Computed values

compound, symmetry, case, method, remark, result, measured
LaRh₂Cu₄, "I4/mmm, #139", -, r²SCAN, -, "near-Fermi-level density of states (DOS, window half-width ≈ 0.2 eV) 0.871 states/eV per atom", -
NbCoRuSi₂, "I-4m2, #119", on the lattice of NbCoNiSi2, LDA, -, "near-Fermi-level density of states (DOS, window half-width ≈ 0.2 eV) 0.657 states/eV per atom", -
CsNaMoCl₆, "P312, #149", +2.4% biaxial strain in the (0001) plane, LDA, -, "near-Fermi-level density of states (DOS, window half-width ≈ 0.2 eV) 0.835 states/eV per atom; spin polarization around the Fermi energy 100 %; maximum atom-resolved spin moment 1.818 μ_B", -
HfZrCO, "P4/mmm, #123", -, OFR2, -, "near-Fermi-level density of states (DOS, window half-width ≈ 0.2 eV) 0.355 states/eV per atom; Fermi-surface average of vF 7.555 10⁵ m/s", -
Ta₂CrRu, "Fm-3m, #225", -, LDA, -, "near-Fermi-level density of states (DOS, window half-width ≈ 0.2 eV) 0.340 states/eV per atom; Fermi-surface average of vF 4.318 10⁵ m/s", -
TaNb₂, "Cmmm, #65", -, MS1, -, "near-Fermi-level density of states (DOS, window half-width ≈ 0.2 eV) 1.431 states/eV per atom", -
ScMoFe₄, "F-43m, #216", -, r²SCAN, doubtful, "near-Fermi-level density of states (DOS, window half-width ≈ 0.2 eV) 1.093 states/eV per atom; spin polarization around the Fermi energy 43.96 %; maximum atom-resolved spin moment 2.536 μ_B", -
NiCuIn₄, "P4/mmm, #123", -, HSE06, -, "near-Fermi-level density of states (DOS, window half-width ≈ 0.2 eV) 0.296 states/eV per atom; Hill-averaged shear modulus GH 38.96 GPa; Hill-averaged Young's modulus 99.72 GPa; elastic constant C11 124.9 GPa; elastic constant C12 57.94 GPa; elastic constant C13 46.96 GPa", -
LaZr₂Ir₂, "I4/mmm, #139", -, mBEEF, -, "near-Fermi-level density of states (DOS, window half-width ≈ 0.2 eV) 0.682 states/eV per atom", -
Ti2Mo2GeSi, P4mm, on the lattice of Ti2V2GeSi, LAK, -, "near-Fermi-level density of states (DOS, window half-width ≈ 0.2 eV) 0.521 states/eV per atom", -
2H-vanadium disulfide, -, -, r2SCAN+rVV10, -, "near-Fermi-level density of states (DOS, window half-width ≈ 0.2 eV) 0.155 states/eV per atom; spin polarization around the Fermi energy -57.24 %; maximum atom-resolved spin moment 1.013 μ_B", -
YCoC2, Amm2, -, HSE06, -, "near-Fermi-level density of states (DOS, window half-width ≈ 0.2 eV) 0.191 states/eV per atom; Fermi-surface average of vF 2.468 10⁵ m/s", -
full-Heusler TiCo₂Ge, -, on the lattice of TiCo2Si, r²SCAN, -, "near-Fermi-level density of states (DOS, window half-width ≈ 0.2 eV) 0.204 states/eV per atom; Fermi-surface average of vF 4.269 10⁵ m/s; spin polarization around the Fermi energy 99.99 %; maximum atom-resolved spin moment 1.147 μ_B", -
manganese monogermanide (MnGe), "P2₁3, #198", -, LDA, -, "near-Fermi-level density of states (DOS, window half-width ≈ 0.2 eV) 0.483 states/eV per atom; spin polarization around the Fermi energy -25.61 %; maximum atom-resolved spin moment 2.431 μ_B", "ordered moment 1.83 μB (B20 cubic, for Mn, 10 K, neutron powder diffraction)"
LaEuPo₂, "P4/mmm, #123", -, r²SCAN, -, "near-Fermi-level density of states (DOS, window half-width ≈ 0.2 eV) 0.463 states/eV per atom; Fermi-surface average of vF 5.933 10⁵ m/s; spin polarization around the Fermi energy 8.73 %; Hill-averaged shear modulus GH 23.04 GPa; Hill-averaged Young's modulus 58.47 GPa; elastic constant C11 71.35 GPa", -
TaNb₂Mo₃, "Cmmm, #65", -, r²SCAN, -, "near-Fermi-level density of states (DOS, window half-width ≈ 0.2 eV) 0.587 states/eV per atom", -
MgSn₂Sb₂, "Cmc2₁, #36", -, LDA, -, "near-Fermi-level density of states (DOS, window half-width ≈ 0.2 eV) 0.259 states/eV per atom", -
YNi, "Pm-3m, #221", on the lattice of YPt, r²SCAN, -, "near-Fermi-level density of states (DOS, window half-width ≈ 0.2 eV) 0.715 states/eV per atom; Fermi-surface average of vF 6.042 10⁵ m/s; maximum atom-resolved spin moment 0.000 μ_B; isotropically averaged Drude plasma energy 5.854 eV; direction-averaged ρλ 8.934 10⁻¹⁶ Ω m²", -
MgMo₄AlC₂, "P-6m2, #187", -, PBEsol, -, "near-Fermi-level density of states (DOS, window half-width ≈ 0.2 eV) 0.551 states/eV per atom; Hill-averaged shear modulus GH 113.4 GPa; Hill-averaged Young's modulus 278.9 GPa; elastic constant C11 328.4 GPa; elastic constant C12 82.55 GPa; elastic constant C13 111.5 GPa", -
AgGeSiP₃, "Cm, #8", -, r²SCAN, -, "near-Fermi-level density of states (DOS, window half-width ≈ 0.2 eV) 0.051 states/eV per atom", -
La₄PtIn₃, "Pmm2, #25", on the lattice of La4NiIn3, HSE12s, -, "near-Fermi-level density of states (DOS, window half-width ≈ 0.2 eV) 0.685 states/eV per atom", -
Au₄Cu, "I4/mmm, #139", -, HSE06, -, "near-Fermi-level density of states (DOS, window half-width ≈ 0.2 eV) 0.213 states/eV per atom", -
manganese gallium nitride (Mn₃GaN), "Pm-3m, #221", -, r²SCAN, -, "near-Fermi-level density of states (DOS, window half-width ≈ 0.2 eV) 0.604 states/eV per atom; spin polarization around the Fermi energy -22.15 %; maximum atom-resolved spin moment 3.299 μ_B", "ordered moment 2.34 μB (cubic, for Mn, 4.2 K)"
CoPt₃, "R-3m, #166", -, PBEsol, -, "near-Fermi-level density of states (DOS, window half-width ≈ 0.2 eV) 1.124 states/eV per atom; Fermi-surface average of vF 4.138 10⁵ m/s; spin polarization around the Fermi energy -20.39 %; maximum atom-resolved spin moment 1.989 μ_B", "CoPt3 (L1_2 ordered, Pm-3m): ordered moment 1.64 μB (for Co, bulk, chemically ordered, polarized neutron scattering)"
Rh₅Sn, "R32, #155", -, HSE06, -, "near-Fermi-level density of states (DOS, window half-width ≈ 0.2 eV) 1.075 states/eV per atom", -
FeV, Pm-3m, "-3% biaxial strain in the (001) plane, other dimensions held", r²SCAN, doubtful, "near-Fermi-level density of states (DOS, window half-width ≈ 0.2 eV) 0.895 states/eV per atom; Fermi-surface average of vF 3.636 10⁵ m/s; spin polarization around the Fermi energy 39.66 %; maximum atom-resolved spin moment 2.131 μ_B; strain energy per atom 18.50 meV atom⁻¹; average in-plane stress (tensile positive) -8.660 GPa", "unstrained FeV (Pm-3m): ordered moment 0.91 μB (for Fe, ordered alloy, average Fe moment)"
Sc3Cu4Si2, P-62m, -, LDA, -, "near-Fermi-level density of states (DOS, window half-width ≈ 0.2 eV) 0.568 states/eV per atom", -
SrMgZn, P4/nmm, -, HISS, -, "near-Fermi-level density of states (DOS, window half-width ≈ 0.2 eV) 0.493 states/eV per atom", -
HfAgGa, P-6m2, -, r²SCAN, -, "near-Fermi-level density of states (DOS, window half-width ≈ 0.2 eV) 0.475 states/eV per atom; Fermi-surface average of vF 5.093 10⁵ m/s; isotropically averaged Drude plasma energy 4.453 eV; free-carrier plasma energy in the ab plane 3.782 eV; ħω_p,c 5.557 eV; direction-averaged ρλ 13.95 10⁻¹⁶ Ω m²", -
YGaSi₂, "P4/mmm, #123", on the lattice of YGaAl2, PBEsol+SOC, -, "near-Fermi-level density of states (DOS, window half-width ≈ 0.2 eV) 0.377 states/eV per atom", -
MgAgZn, I4mm, -, PBEsol, -, "near-Fermi-level density of states (DOS, window half-width ≈ 0.2 eV) 0.251 states/eV per atom; Fermi-surface average of vF 11.51 10⁵ m/s; Hill-averaged shear modulus GH 27.29 GPa; Hill-averaged Young's modulus 73.13 GPa; elastic constant C11 88.57 GPa; elastic constant C12 80.98 GPa", -
MoNi, "P4/mmm, #123", -, MS-B86bl, -, "near-Fermi-level density of states (DOS, window half-width ≈ 0.2 eV) 1.104 states/eV per atom; Fermi-surface average of vF 3.847 10⁵ m/s; isotropically averaged Drude plasma energy 6.824 eV; free-carrier plasma energy in the ab plane 7.320 eV; ħω_p,c 5.706 eV; direction-averaged ρλ 5.615 10⁻¹⁶ Ω m²", -